RuGa3 (P42/mnm) by N12 → calculated lowest direct band-gap energy E_dir 0.810 eV
SnSi3O8 (P2/m) by PET-OMAD-S (machine-learned potential) → VRH shear modulus G 164.7 GPa, polycrystalline Young's modulus (Hill) 407.9 GPa, VRH Poisson's ratio 0.238, isotropic aggregate VP 9.631 km s⁻¹, polycrystalline shear wave velocity 5.647 km s⁻¹, Debye temperature ΘD from the average sound velocity 900.6 K
AuLuGe (P63mc), -2% uniaxial strain parallel to [1-100] by DFT (LDA) → calculated VBM–CBM gap 0.0 eV
PtPdCoNi (Imma) by LDA (VWN) → total magnetic moment per atom 0.9 μB/atom
VS2 (R-3m) by r2SCAN+D3(BJ) (remark: without LO-TO splitting) → highest-frequency Γ mode without LO–TO splitting 403 cm-1; vs expt.: VS2 (P-3m1): highest zone-centre phonon 390 cm⁻¹ (powder, 5 K, far-infrared absorption in a CsI pellet)
N (nitrogen) (Immm) by r2SCAN+D3(BJ) (remark: doubtful: two programs disagree under rev-vdW-DF2) → volume per atom 19 Å³/atom
AlGa2In3N6 (P3m1) by GFN1-xTB (tight binding) → lowest zone-centre optic mode frequency (negative when imaginary) 39.86 cm-1
BaSi2 (P6/mmm) by rSCAN → electronic density of states near the Fermi level (within about 0.2 eV) 0.593 states/eV per atom, average Fermi velocity 5.891 10⁵ m/s